Simulation summary

Task: estimate the vdW-DF2 result for Mo2Co3Al [Cmmm] (at 4 GPa).
Answer: mean atomic volume 13 Å3/atom

Q: What does SevenNet-l3i5 (machine-learned potential) give for trigonal Mg<sub>5</sub>Hg<sub>3</sub>S<sub>7</sub>Se [#156]?
A: The mean atomic volume is 25 Å3/atom.

Q: What does r2SCAN give for tetragonal Ga<sub>5</sub>AlCu<sub>2</sub>Ni<sub>2</sub>Ir<sub>2</sub> [#107] (under an applied pressure of 4 GPa)?
A: The mean atomic volume is 13 Å3/atom.

Q: What does PET-OMat-S (machine-learned potential) give for AuCo5Sn6 [P-3m1]?
A: The mean atomic volume is 18 Å3/atom.

Task: estimate the r2SCAN result for hexagonal GaPt<sub>2</sub>Mg<sub>4</sub>Ge [#187].
Answer: mean atomic volume 18 Å3/atom

Task: estimate the PET-OMat-S (machine-learned potential) result for tetragonal AuZrMg<sub>2</sub> [#139].
Answer: mean atomic volume 20 Å3/atom

Q: What does PET-OMAD-S (machine-learned potential) give for tetragonal Al<sub>3</sub>NiRhPt [#99]?
A: The mean atomic volume is 13 Å3/atom.

Q: What does SevenNet-l3i5 (machine-learned potential) give for AgCNSe [Pnnm] (+2.4% biaxial strain in the (010) plane)?
A: The mean atomic volume is 25 Å3/atom.

Q: What does r2SCAN give for Zr4MoN3 [P63/mmc]?
A: The mean atomic volume is 14 Å3/atom.

Task: estimate the HSE06 result for monoclinic Hf<sub>3</sub>Si<sub>5</sub>Ge [#5].
Answer: mean atomic volume 16 Å3/atom

Q: What does PBEsol give for orthorhombic MoHf<sub>11</sub> [#71]?
A: The mean atomic volume is 21 Å3/atom.

Task: estimate the HSE06 result for rhombohedral Ti<sub>2</sub>YLiO<sub>6</sub> [#146].
Answer: mean atomic volume 11 Å3/atom

Q: What does r2SCAN give for orthorhombic Al<sub>6</sub>CuNi<sub>2</sub>Pt<sub>3</sub> [#65] (-2.25% biaxial strain parallel to (001))?
A: The mean atomic volume is 13 Å3/atom.

Task: estimate the PBEsol result for IrCu4Ag [P3m1].
Answer: mean atomic volume 13 Å3/atom

Q: What does PET-OMat-S (machine-learned potential) give for monoclinic Sn<sub>3</sub>Pd<sub>7</sub> [#12] (+1% biaxial strain parallel to (001))?
A: The mean atomic volume is 17 Å3/atom.

Task: estimate the r2SCAN result for Al7As3Bi4 [R3m].
Answer: mean atomic volume 28 Å3/atom

Q: What does PBEsol give for RuCo4Al5 [Cmmm] (-1.6% biaxial strain in the (001) plane)?
A: The mean atomic volume is 11 Å3/atom.

Task: estimate the PBEsol result for orthorhombic Ga<sub>3</sub>InAsPSb<sub>2</sub> [#24].
Answer: mean atomic volume 26 Å3/atom

Task: estimate the vdW-DF-cx result for tetragonal RuSr<sub>2</sub>S<sub>4</sub> [#139] (under an applied pressure of 4 GPa).
Answer: mean atomic volume 21 Å3/atom

Task: estimate the PBEsol result for NbV7B8 [C2].
Answer: mean atomic volume 9 Å3/atom

Task: estimate the SOGGA result for tetragonal AlAuAg<sub>2</sub> [#123].
Answer: mean atomic volume 16 Å3/atom

Task: estimate the r2SCAN result for tetragonal Pb<sub>3</sub>Au<sub>4</sub>La [#123].
Answer: mean atomic volume 26 Å3/atom

Q: What does r2SCAN give for tetragonal Lu<sub>2</sub>KRbP<sub>2</sub>O [#107]?
A: The mean atomic volume is 25 Å3/atom.

Q: What does r2SCAN give for tetragonal Cu<sub>2</sub>PtMn [#123]?
A: The mean atomic volume is 13 Å3/atom.

Task: estimate the PBEsol result for tetragonal Cd<sub>4</sub>BeS<sub>5</sub> [#82] (+1.5% biaxial strain parallel to (001)).
Answer: mean atomic volume 22 Å3/atom

Q: What does PET-OMat-S (machine-learned potential) give for monoclinic SnBa<sub>5</sub>S<sub>6</sub> [#12]?
A: The mean atomic volume is 32 Å3/atom.

Task: estimate the PET-OMat-S (machine-learned potential) result for tetragonal Fe<sub>2</sub>CaSi<sub>2</sub> [#139] (-1% [001] uniaxial strain).
Answer: mean atomic volume 15 Å3/atom

Q: What does PET-OMAD-S (machine-learned potential) give for orthorhombic NiSi [#62]?
A: The mean atomic volume is 12 Å3/atom.
In experiments on NiSi (Pnma), the volume is 12.15 Å³/atom (diffraction).

Task: estimate the HSE06 result for orthorhombic ordered Sn<sub>0.3</sub>Ge<sub>0.4</sub>Si<sub>0.3</sub> [#44].
Answer: mean atomic volume 25 Å3/atom

Q: What does r2SCAN give for orthorhombic V<sub>5</sub>Nb [#65] (-0.5% biaxial strain parallel to (001))?
A: The mean atomic volume is 14 Å3/atom.

Task: estimate the r2SCAN+SOC result for tetragonal W<sub>3</sub>Si<sub>4</sub> [#139].
Answer: mean atomic volume 14 Å3/atom

Q: What does MS-B86bl give for cubic Ru<sub>3</sub>Ge [#221] (remark: doubtful)?
A: The mean atomic volume is 14 Å3/atom.